Calculated properties

Compound & Symmetry & System & experiment & Method & Remark & Result \\
\hline
WNbMo3 & R3m & - & - & LAK & - & density of states within about 0.2 eV of the Fermi energy 0.442 states/eV per atom \\
ThLi$_2$Br$_2$I$_4$ & C2/m, #12 & - & - & TASK & - & calculated electronic band gap 3.9 eV \\
CdCsAs & P4/nmm, #129 & - & - & LDA (VWN) & doubtful: the gap is so narrow that the bands may be crossed or inverted & calculated electronic band gap 0.0 eV \\
lanthanum diselenide (LaSe$_2$) & Immm, #71 & (010) biaxial strain, ε = +0.75% & - & r²SCAN & - & atomic volume 30 Å³/atom \\
PbCd$_4$S$_3$Te$_2$ & R3m, #160 & keeping the Cd$_4$HgS$_3$Te$_2$ lattice & - & r²SCAN & - & ⟨d$_{NN}$⟩ 2.612 Å; avg. NN distance at the Pb site (4 neighbors) 2.784 Å \\
SrHOBr & P3m1, #156 & - & - & r²SCAN & - & unit cell dimension a 4.193 Å; unit-cell parameter c 5.121 Å; crystal density 3.930 g/cc; ⟨d$_{NN}$⟩ 1.816 Å; average distance from Sr to its 3 nearest neighbors 2.483 Å \\
K$_2$CsH$_2$F & Immm, #71 & - & - & r²SCAN & - & highest Γ-point phonon frequency of the simulation cell 820.9 1/cm \\
AlNiCo$_2$ & P4/mmm, #123 & at 3 gigapascals & - & HSE & - & atomic volume 11 Å³/atom \\
SnZnAg & F$\bar{4}$3m, #216 & - & - & SCAN+rVV10 & - & density of states within about 0.2 eV of the Fermi energy 0.324 states/eV per atom; average electron speed at the Fermi level 11.83 10⁵ m/s \\
Ag2Ga2GeO6 & C2/m & at 6 GPa & - & OFR2 & - & calculated electronic band gap 1.1 eV \\
Fe$_2$La$_2$O$_3$S$_2$ & I4/mmm, #139 & - & - & mBEEF & - & ΔH$_f$ -2.3 eV atom⁻¹ \\
SrCrO4 & I41/amd & - & SrCrO4 (P21/c): refractive index 2.01 & GGA-PBEsol & - & polarization-averaged long-wavelength refractive index 1.843; linear birefringence (e-ray index minus o-ray index) 0.126 \\
Mg4SnTe5 & Immm & - & - & r²SCAN & - & atomic volume 28 Å³/atom \\
hexagonal gallium nitride & - & +1.2% strain applied along the [1$\bar{1}$00] axis & GaN (P63mc): thermal conductivity 2 W/(cm K) (single crystal, 1e+18 carriers per cm³, in the basal plane, 298 K, n-type, laser flash); unstrained GaN (P63mc): thermal conductivity 230 W/(m K) (295 K); unstrained GaN (wurtzite, P63mc): thermal conductivity 225 W/(m K) (along c, low defect density, natural isotopes) & r²SCAN & - & softest optical mode frequency at q = 0 (negative if unstable) 137.3 1/cm; κ$_l$,avg (300 K) 223.2 W m⁻¹ K⁻¹; phonon thermal conductivity perpendicular to the c-axis at 300 K 223.4 W m⁻¹ K⁻¹; κ$_L$ along the c axis at 300 K 222.9 W m⁻¹ K⁻¹; Tr(κ$_L$)/3 at 300 K with zero isotopic mass variance 309.6 W m⁻¹ K⁻¹ \\
FeNb$_5$ & Cmmm, #65 & keeping the V$_5$Fe lattice & - & GGA-PBEsol & - & density of states within about 0.2 eV of the Fermi energy 0.586 states/eV per atom \\
CuYOS & R$\bar{3}$m, #166 & - & - & r²SCAN & - & atomic volume 15 Å³/atom \\